[LDA] beta-Sn (I41/amd), under 3 GPa: V/N = 25.4 Å³/atom [lab value: Sn (I41/amd) at ambient pressure: volume 27.05 Å³/atom (diffraction)]
[PBEsol] LaRh2Si2 (I4/mmm): V/N = 17.1 Å³/atom
[r²SCAN] gamma-CuTi-type ZrAg, ε_[110] = +2.4%, uniaxial: V/N = 20.2 Å³/atom [lab value: unstrained ZrAg (P4/nmm): volume 19.85 Å³/atom (diffraction)]
[PET-OMAD-S (machine-learned potential)] cooperite (PtS), under 7.5 GPa: V/N = 17.3 Å³/atom [lab value: PtS (P42/mmc) at ambient pressure: volume 18.36 Å³/atom (diffraction)]
[PET-MAD-S 1.6 (machine-learned potential)] 3C-SiC (F-43m), at 15 GPa: V/N = 9.7 Å³/atom [lab value: SiC (F-43m) at ambient pressure: volume 10.35 Å³/atom (diffraction)]
[PBEsol] Li3Sb (Fm-3m): V/N = 17.1 Å³/atom [lab value: volume 17.75 Å³/atom (diffraction)]
[PBE] ordered AlSb0.5P0.5 (P3m1): V/N = 25.2 Å³/atom
[PET-OMat-S (machine-learned potential)] L12 LuAl3 (Pm-3m): V/N = 18.6 Å³/atom
[LDA] NiCu2Zn (P4/mmm): V/N = 11.0 Å³/atom [lab value: volume 12.01 Å³/atom (diffraction)]
[MACE-MPA-0 (machine-learned potential)] hexagonal close-packed Lu, +3% biaxial strain parallel to (0001): V/N = 30.0 Å³/atom [lab value: unstrained Lu (P63/mmc): volume 29.50 Å³/atom (diffraction)]
[PBEsol] CsCl-type TiRu: V/N = 14.1 Å³/atom [lab value: volume 14.42 Å³/atom (diffraction)]
[r2SCAN+D3(BJ)] SrGaSiH (P3m1), -2% biaxial strain parallel to (0001): V/N = 18.0 Å³/atom [lab value: unstrained SrGaSiH (P3m1): volume 19.00 Å³/atom (diffraction)]